| Crystal | Symmetry | Functional | Remark | Result | experiment |
|---|---|---|---|---|---|
| K2V4O11 | C2/m | r2SCAN+rVV10 | - | calculated energy band gap 1.56 eV | - |
| TiMnPt | Pnma | r²SCAN | - | average volume per atom 15.3 Å^3/atom | - |
| Au2InGa2 | P63/mmc | r²SCAN | - | shear elastic modulus 23 GPa; E-modulus 64 GPa | - |
| BaSb2O6 | P-31m | DD-r2SCANH with spin-orbit coupling | - | calculated energy band gap 6.61 eV | - |
| TiO₂ (titanium oxide) | Imma | r²SCAN | - | calculated minimum direct band gap 3.28 eV | TiO2 (anatase, I41/amd): smallest direct gap 3.98 eV (experiment quoted from earlier work) |
| Li₂MgGeSe₄ | I4̄ | HSEsol | - | E_f -1.03 eV atom⁻¹ | - |
| V₂NiSb₂ (vanadium nickel antimonide) | P6̄m2 | r2SCAN+rVV10 | - | net magnetic moment μ 0.00 μB per atom | - |
| Li₂CrN₂ (lithium chromium nitride) | P3̄m1 | r²SCAN | - | E_f -0.64 eV atom⁻¹ | - |
| Ba₃(BO₃)₂ | Cmc2₁ | r²SCAN | - | net magnetic moment μ 0.00 μB per atom | - |
| Mg3Ni6SiB2 | R-3m | r²SCAN | - | calculated energy band gap 0.00 eV | - |
| K₂SbCl₆ | P1̄ | r²SCAN | - | E_f -1.54 eV atom⁻¹ | - |
| Sr₂CoMnO₅ (strontium cobalt manganese oxide) | Cm | r²SCAN | - | highest magnetic moment on any atom 2.39 μB; magnetisation μ_0M 0.00 T; E(lowest non-FM order) − E(FM) -5 meV per magnetic atom | - |
| Tl₂SnF₆ (thallium tin fluoride) | P3̄m1 | r2SCAN+rVV10 | - | average volume per atom 16.3 Å^3/atom | - |
| Na₃VO₂F₄ | Pc | HSE06 | - | calculated energy band gap 4.74 eV | - |
| SrMn₂NiAs₂ (strontium manganese nickel arsenide) | P2/c | r²SCAN | - | average volume per atom 18.8 Å^3/atom | - |
| CsCoFeO₄ (cesium cobalt iron oxide) | R3 | HSE06 | - | highest magnetic moment on any atom 3.59 μB; magnetisation μ_0M 0.00 T | - |
| Rb₂KLuBr₆ (rubidium potassium lutetium bromide) | P2₁/c | r2SCAN+rVV10 | - | E_f -2.06 eV atom⁻¹ | - |
| Mn₄TaS₈ (manganese tantalum sulfide) | C2/m | r²SCAN | the magnetic order is undecided | highest magnetic moment on any atom 4.33 μB; magnetisation μ_0M 0.05 T; magnitude of the spin polarisation P at the Fermi energy 46 %; E(lowest non-FM order) − E(FM) -22 meV per magnetic atom | - |
| Ru2ZrSi | Fm-3m | r2SCAN+rVV10 | - | crystal density 9.13 g/cm³; decomposition energy ΔE_d (compound minus competing phases) -9 meV atom⁻¹; E_coh per atom 6.85 eV atom⁻¹ | - |
| La2ReO6 | P21/c | r²SCAN | - | spin polarisation of the current along its most favourable direction 0.0 %; maximum altermagnetic splitting ΔE_max 0.00 eV; avg. altermagnetic splitting ΔE_avg 0.000 eV; altermagnetic (AM) stabilisation energy ΔE = min(E_non-AM) − min(E_AM) -3.9 meV per magnetic atom | - |
| S₈O | P1̄ | rev-vdW-DF2 | - | E_f -0.12 eV atom⁻¹ | - |
| intermetallic YPt | Pm3̄m | PBE | - | average volume per atom 21.4 Å^3/atom | - |
| TlCrS2 | Cm | PBE | - | highest magnetic moment on any atom 2.58 μB; magnetisation μ_0M 0.00 T; E(lowest non-FM order) − E(FM) -8 meV per magnetic atom | TlCrS2 (phase not stated): saturation moment per atom 0.497 μB (powder, 3 K) |
| Ta₉H₇ (tantalum hydride) | Imm2 | r²SCAN | - | E_f -0.20 eV atom⁻¹ | - |
| KTcAs (potassium technetium arsenide) | P4/nmm | r²SCAN | - | E_f -0.34 eV atom⁻¹ | - |
| La₂SeS₂ | Pnma | r²SCAN | - | average volume per atom 26.6 Å^3/atom | - |
| Li₂NiCoO₄ (lithium nickel cobalt oxide) | Imma | r2SCAN+U | - | highest magnetic moment on any atom 1.02 μB | - |
| RbCaCrF₅ (rubidium calcium chromium fluoride) | Pmmm | r2SCAN+U+rVV10 | - | average volume per atom 19.2 Å^3/atom | - |
| Ba₂PtTiSe₆ (barium platinum titanium selenide) | P3̄m1 | HSE06 | - | calculated minimum direct band gap 0.95 eV | - |
| Mo2Ru6H3 | P-3m1 | PBE | - | average volume per atom 10.9 Å^3/atom | - |
| NdFeCuGe2 | I-4m2 | r²SCAN | - | crystal density 7.71 g/cm³; density of states at the Fermi energy 0.446 per eV per atom | - |
| BaInO₂F | Pmma | r²SCAN | - | net magnetic moment μ 0.00 μB per atom | - |